First-principles data

PET-OMat-S+D3(BJ) (machine-learned potential) predicts that trigonal ordered Hf0.5Zr0.5Se2 (P-3m1) (+0.75% equibiaxial strain in (0001)) has a volume of 25 Å³ per atom.

PET-OMAD-S (machine-learned potential) predicts that monoclinic NiPtRu2 (P2/m) (under 6 GPa) has a volume of 13 Å³ per atom.

PBEsol gives KTlCl2 (P-3m1) a volume of 31 Å³ per atom.

PBEsol gives rhombohedral GeHgSb2 (R3m) (-0.8% uniaxial strain parallel to [0001]) a volume of 32 Å³ per atom.

GFN1-xTB (tight binding) predicts that hexagonal Ir9Mo (P-6m2) has a volume of 16 Å³ per atom.

PET-MAD-S 1.6+D3(BJ) (machine-learned potential) gives orthorhombic AgBr2F3Na4 (Immm) (+2% uniaxial strain parallel to [010]) a volume of 18 Å³ per atom.

rVV10 predicts that Ge2SbGaTe5 (P3m1) has a volume of 30 Å³ per atom.

PBE predicts that hexagonal CdFe6Sb4 (P-6m2) has a volume of 18 Å³ per atom.

PBEsol predicts that monoclinic Ni3Sn4 (C2/m) (-1% uniaxial strain parallel to [001]) has a volume of 17 Å³ per atom. Measurements on unstrained Ni3Sn4 (C2/m) find a volume of 17.86 Å³/atom (diffraction).

LDA gives trigonal ordered Ga0.5Al0.5As (P3m1) (under 20 GPa) a volume of 19 Å³ per atom.

LDA gives tetragonal HfO6Sr2Zr (P4/mmm) a volume of 14 Å³ per atom.

r2SCAN gives ZrGeO4 (I-4m2) (+4.5% biaxial strain in the (110) plane) a volume of 13 Å³ per atom. When unstrained ZrGeO4 (I41/a) is measured, the volume is 10.41 Å³/atom (diffraction).

PBE predicts that Ir has a volume of 14 Å³ per atom. Experiment gives it a volume of 14.15 Å³/atom (diffraction).

TPSS predicts that monoclinic AuCu5Sn6 (C2/m) has a volume of 19 Å³ per atom.

PET-OMat-S (machine-learned potential) predicts that tetragonal NTaTi (P4/nmm) (-1% equibiaxial strain in (100)) has a volume of 13 Å³ per atom.

LDA gives monoclinic HfO4Sn (P21/m) (P21/m ordering, 40% unlike pairs) a volume of 11 Å³ per atom.

PET-OMat-S (machine-learned potential) predicts that monoclinic GeN4Si2 (P21/m) (-3% equibiaxial strain in (001)) has a volume of 11 Å³ per atom.

PBE gives hexagonal CSi (P-6m2) a volume of 11 Å³ per atom. Experiment gives CSi (24-layer polytype, R3m) a volume of 10.37 Å³/atom (diffraction).

GFN1-xTB (tight binding) gives trigonal AlGaInP3 (P3m1) (P3m1 ordering, 50% unlike pairs) a volume of 23 Å³ per atom.

EAM (force field) gives monoclinic CoFe9PdPt (Pm) (+1.6% uniaxial strain parallel to [001]) a volume of 12 Å³ per atom.

PBE predicts that tetragonal ordered W0.5Mo0.5O3 (P4mm) has a volume of 14 Å³ per atom.

PET-OMat-S+D3(BJ) (machine-learned potential) predicts that monoclinic ordered Mg0.125Zn0.875O (Cm) has a volume of 12 Å³ per atom.

PBEsol predicts that orthorhombic B2K3NbO12Ta2 (Amm2) has a volume of 13 Å³ per atom.

PBEsol gives rhombohedral Al5Ta (R-3c) (+2.25% uniaxial strain parallel to [0001]) a volume of 16 Å³ per atom.

r2SCAN predicts that orthorhombic C2NbPb2Sn (Imm2) (under 3 GPa) has a volume of 20 Å³ per atom.

PBEsol gives tetragonal ordered Si0.25Ge0.75 (P-4m2) a volume of 22 Å³ per atom.

PBE gives orthorhombic BaCCo2O (Fmmm) a volume of 17 Å³ per atom.

PBEsol predicts that Pd5AuSn2 (Amm2) (at 8 GPa) has a volume of 15 Å³ per atom.

r2SCAN predicts that HP3-S2Si (-1.5% equibiaxial strain in (001)) has a volume of 22 Å³ per atom. In experiments on unstrained S2Si (I-42d), the volume is 21.34 Å³/atom (diffraction).

rev-vdW-DF2 gives beta-CdH2O2 a volume of 10 Å³ per atom. In the lab, CdH2O2 (Cm) shows a volume of 9.85 Å³/atom (diffraction).

PBEsol predicts that AlB2-type ErSi2 (+2% uniaxial strain parallel to [0001]) has a volume of 18 Å³ per atom.

LDA predicts that orthorhombic ordered Zr0.5Ti0.5Si2 (F222) (+0.8% equibiaxial strain in (001)) has a volume of 15 Å³ per atom.